{"formula": "Cu3NbSe3S", "sg": "R3m", "xc": "HSE06", "calculated least direct gap [eV]": 2.80, "calculated band gap with spin-orbit coupling [eV]": 2.20}
{"formula": "monoclinic ThTa₂O₇", "sg": "#12", "xc": "HSE06", "calculated least direct gap [eV]": 4.27, "calculated band gap with spin-orbit coupling [eV]": 4.26, "calculated least direct gap with spin-orbit coupling [eV]": 4.26}
{"formula": "triclinic Bi₆Ti₃RuO₁₈", "sg": "#1", "xc": "HSE06", "calculated least direct gap [eV]": 0.81}
{"formula": "rhombohedral CaZrO₃", "sg": "#161", "xc": "HSE06", "calculated least direct gap [eV]": 6.18, "calculated band gap with spin-orbit coupling [eV]": 6.03}
{"formula": "RbKCoCl4", "sg": "P21/m", "xc": "HSE06", "calculated least direct gap [eV]": 4.72}
{"formula": "orthorhombic KH₂PO₄", "sg": "#43", "lab value": "KH2PO4 (I-42d): optical gap = 7.0 eV (approximate one-photon absorption edge), band gap = 6.95 eV (298 K)", "xc": "HSE06", "calculated least direct gap [eV]": 7.42, "calculated band gap with spin-orbit coupling [eV]": 7.42}
{"formula": "triclinic BeInVF₆", "sg": "#1", "xc": "HSE06", "calculated least direct gap [eV]": 2.99}
{"formula": "orthorhombic Cu₃Co₉O₁₆", "sg": "#21", "xc": "r2SCAN+U", "calculated least direct gap [eV]": 1.19}
{"formula": "triclinic C₂₂H₁₈O₈", "sg": "#2", "xc": "r2SCAN+rVV10", "calculated least direct gap [eV]": 2.88}
{"formula": "NaPbAs", "sg": "P63mc", "xc": "HSE06", "calculated least direct gap [eV]": 0.89, "calculated band gap with spin-orbit coupling [eV]": 0.07, "calculated least direct gap with spin-orbit coupling [eV]": 0.39}
{"formula": "monoclinic MgNi₂O₄", "sg": "#8", "xc": "HSE06", "calculated least direct gap [eV]": 1.78}
{"formula": "TlGeSbO4", "sg": "P21/m", "xc": "HSE06", "calculated least direct gap [eV]": 4.01, "calculated band gap with spin-orbit coupling [eV]": 3.70, "calculated least direct gap with spin-orbit coupling [eV]": 3.90}
{"formula": "orthorhombic CaPdO₃", "sg": "#62", "xc": "HSE06", "calculated least direct gap [eV]": 1.70, "calculated band gap with spin-orbit coupling [eV]": 1.56}
{"formula": "trigonal Cs₃At₂Br", "sg": "#164", "xc": "HSE06", "calculated least direct gap [eV]": 4.24, "calculated band gap with spin-orbit coupling [eV]": 3.38, "calculated least direct gap with spin-orbit coupling [eV]": 3.38}
{"formula": "orthorhombic Y₃GaO₆", "sg": "#36", "lab value": "band gap = 5.49 eV (powder, UV-visible absorption)", "xc": "HSE06", "calculated least direct gap [eV]": 5.57, "calculated band gap with spin-orbit coupling [eV]": 5.44}
{"formula": "Ra2LuReO6", "sg": "Fm-3m", "xc": "HSE06", "calculated least direct gap [eV]": 0.79}
{"formula": "trigonal RbNaTcBr₆", "sg": "#163", "xc": "r2SCAN+rVV10", "calculated least direct gap [eV]": 2.02}
{"formula": "hexagonal Sm₂OSeF₂", "sg": "#176", "xc": "HSE06", "remark": "4f levels left out", "calculated least direct gap [eV]": 3.73}
{"formula": "K2TbPuTe4", "sg": "P2/m", "xc": "HSE06", "remark": "4f levels left out", "calculated least direct gap [eV]": 1.89}
{"formula": "orthorhombic ordered Mg₀.₇₅Hg₀.₂₅O", "sg": "#65", "xc": "HSE06", "calculated least direct gap [eV]": 2.57, "calculated band gap with spin-orbit coupling [eV]": 2.09, "calculated least direct gap with spin-orbit coupling [eV]": 2.52}
{"formula": "Na2LaNdSe4", "sg": "P2/m", "xc": "HSE06", "remark": "4f levels left out", "calculated least direct gap [eV]": 2.68}
{"formula": "LiScS2", "sg": "R-3m", "xc": "HSE06", "calculated least direct gap [eV]": 3.64, "calculated band gap with spin-orbit coupling [eV]": 2.49}
{"formula": "monoclinic Na₂MnP₅O₁₅", "sg": "#11", "xc": "HSE06", "calculated least direct gap [eV]": 3.58}
{"formula": "monoclinic K₂MoF₅", "sg": "#15", "xc": "HSE06", "calculated least direct gap [eV]": 4.04}
{"formula": "triclinic (NH₄)₂Zn₅(HPO₃)₆·4H₂O", "sg": "#2", "xc": "HSE06", "calculated least direct gap [eV]": 7.22, "calculated band gap with spin-orbit coupling [eV]": 7.22}
{"formula": "rock-salt TbN", "xc": "HSE06", "remark": "4f levels left out", "calculated least direct gap [eV]": 1.16}
{"formula": "monoclinic C₁₂H₁₀Cl₂HgN₄O₂", "sg": "#13", "xc": "HSE06", "calculated least direct gap [eV]": 3.88, "calculated band gap with spin-orbit coupling [eV]": 3.88, "calculated least direct gap with spin-orbit coupling [eV]": 3.88}
{"formula": "C15H11ClO2", "sg": "P21", "xc": "HSE06", "calculated least direct gap [eV]": 4.93, "calculated band gap with spin-orbit coupling [eV]": 4.91}
{"formula": "KTlFeBr5", "sg": "C2/c", "xc": "HSE06", "calculated least direct gap [eV]": 2.53, "calculated band gap with spin-orbit coupling [eV]": 2.47}
{"formula": "tetragonal ordered ZnGe₀.₅Si₀.₅As₂", "sg": "#121", "xc": "HSE06", "calculated least direct gap [eV]": 0.56, "calculated band gap with spin-orbit coupling [eV]": 0.34, "calculated least direct gap with spin-orbit coupling [eV]": 0.46}
{"formula": "monoclinic K₃ThF₇", "sg": "#8", "xc": "HSE06", "calculated least direct gap [eV]": 8.22, "calculated band gap with spin-orbit coupling [eV]": 7.88, "calculated least direct gap with spin-orbit coupling [eV]": 7.96}
{"formula": "monoclinic CaPuO₂I", "sg": "#11", "xc": "r2SCAN", "calculated least direct gap [eV]": 0.68, "calculated band gap with spin-orbit coupling [eV]": 0.49}